Computed values

monoclinic ScGdRb$_2$O$_4$ (space group P2/m) by hybrid DFT (HSE06) -> calculated minimum direct band gap 4.74 eV, calculated E$_{gap}$ with SO coupling 4.66 eV
tetragonal PbGeO$_4$ (space group I4$_1$/a) by hybrid DFT (HSE06) -> calculated minimum direct band gap 1.24 eV, calculated E$_{gap}$ with SO coupling 1.25 eV
tetragonal Cd$_2$SeS (space group I4$_1$/amd) by hybrid DFT (HSE06) -> calculated minimum direct band gap 1.54 eV, calculated E$_{gap}$ with SO coupling 0.64 eV
triclinic Be1 Hg3 Se5 Zn1 (space group P1) by r2SCAN+rVV10 -> calculated minimum direct band gap 0.55 eV
monoclinic Ca$_2$BaLi$_4$Si$_2$N$_6$ (space group C2/m) by DFT (r2SCAN) -> calculated minimum direct band gap 2.61 eV
MgAl4ON4 (space group R3m) by HSE06+D3 -> calculated minimum direct band gap 5.91 eV, theoretical density 3.38 g cm⁻³, signed distance to the hull of all other phases (positive above) 39 meV per atom
PrCuS2 (space group P21/c) by hybrid DFT (HSE06) (remark: 4f levels left out) -> calculated minimum direct band gap 2.05 eV
tetragonal copper selenophosphate (space group I$\bar{4}$2m) by HSEsol -> calculated minimum direct band gap 1.27 eV, calculated E$_{gap}$ with SO coupling 1.16 eV, theoretical density 5.58 g cm⁻³, signed distance to the hull of all other phases (positive above) 8 meV per atom; vs experimental value: Cu3PSe4 (Pmn21): band gap 1.4 eV (powder, 295 K, diffuse reflectance), band gap 1.35 eV (optical band gap)